Calculated properties

At the HSE level, C3H3O3N7 in P-1, No. 2 shows a calculated direct gap E_g^dir of 4.28 eV. At the HSE level, PdSeS in P212121, No. 19 shows a calculated direct gap E_g^dir of 1.55 eV and a calculated band gap with SOC of 0.83 eV. In experiments on PdSeS (alloy, Pbca), the band gap is 0.65 eV. At the r²SCAN level, AgMg2AlSe4 (silver magnesium aluminum selenide) in Pmn21, No. 31 shows a calculated direct gap E_g^dir of 2.57 eV. At the HSE level, CrTeCl in P3m1, No. 156 shows a calculated direct gap E_g^dir of 2.52 eV.